| Formula | Symmetry | Functional | Volume dependence of the magnetic moment, ∂ln m/∂ln V | Bulk modulus B [GPa] | lab value |
|---|---|---|---|---|---|
| vanadium germanide (V5Ge) | Cmmm, orthorhombic | r2SCAN meta-GGA | 15.9 | 170 | - |
| Mn3Co5 | Cmmm | r2SCAN meta-GGA | 0.39 | 191 | - |
| Sc-Co-Cu compound Sc4CoCu3 | P4/mmm, tetragonal | r2SCAN meta-GGA | 1.60 | 96.3 | - |
| titanium indium nitride (Ti4InN) | Cmcm, orthorhombic | r2SCAN meta-GGA | 5.63 | 129 | - |
| Fe-Ir compound Fe5Ir | P4/mmm, tetragonal | r2SCAN meta-GGA | 0.52 | 198 | - |
| Cr-Pd-In compound Cr2Pd9In | P4/mmm, tetragonal | r2SCAN meta-GGA | 0.57 | 165 | - |
| Hf6FeSi2 | P-62m | r2SCAN meta-GGA | 4.90 | 118 | - |
| Nb-Co-Pd compound Nb2Co2Pd | P4/mbm, tetragonal | r2SCAN meta-GGA | 6.39 | 197 | - |
| La-Ag-Sn compound La2AgSn | P21/m, monoclinic | r2SCAN meta-GGA | 0.25 | 52.7 | - |
| Zr-Mn-Ru compound Zr3MnRu4 | P4/mmm, tetragonal | r2SCAN meta-GGA | 0.61 | 187 | - |
| Ti-Co-Ir-Ga compound TiCoIrGa | F-43m, cubic | r2SCAN meta-GGA | 1.16 | 210 | - |
| Ti-Ta-Pd compound Ti3TaPd2 | P4/mmm, tetragonal | r2SCAN meta-GGA | 2.44 | 159 | - |
| Mn-Fe compound Mn5Fe | C2/m, monoclinic | r2SCAN meta-GGA | 0.77 | 89.7 | - |
| calcium iridium oxide (Ca2IrO4) | P-62m, hexagonal | r2SCAN meta-GGA | 0.19 | 141 | - |
| NaCl-type YbAs | - | r2SCAN meta-GGA | -0.30 | 66.1 | bulk modulus = 85 GPa (295 K, synchrotron powder X-ray diffraction under pressure) |
| titanium cobalt germanide (TiCoGe2) | Pbam, orthorhombic | r2SCAN meta-GGA | 23.0 | 152 | - |